DFT results

* B11 TiAu (P4/nmm): WC (remark: doubtful) mean Fermi velocity 4.237 10⁵ m/s
* In2GaAlS6 (P-6m2): MACE-MPA-0 (machine-learned potential) elastic constant C44 36.53 GPa
* Ge2Au2Te5 (No. 156), P3m1 order with 14% unlike pairs: PET-MAD-S 1.6 (machine-learned potential) volume 26.9 Å³ per atom
* tetragonal lead(II) titanate, +0.8% uniaxial strain along [001]: PW91 volume 14.1 Å³ per atom [lab value: unstrained PbTiO3 (P4mm): volume 12.67 Å³/atom (158 K, diffraction)]
* Al2AsSb (Pmn21), -1.5% uniaxial strain along [010]: DFT-HSE06 calculated band gap 1.55 eV
* Al2Hf4CN (No. 164), +1.5% biaxial strain in the (0001) plane: DFT-PBEsol calculated band gap 0.00 eV
* In3Ag2Au3Pd4 (No. 164), at 6 GPa: DFT (LDA) density of states within about 0.4 eV of the Fermi level 0.331 states/eV per atom
* SnSSe (No. 11): rVV10 volume 25.4 Å³ per atom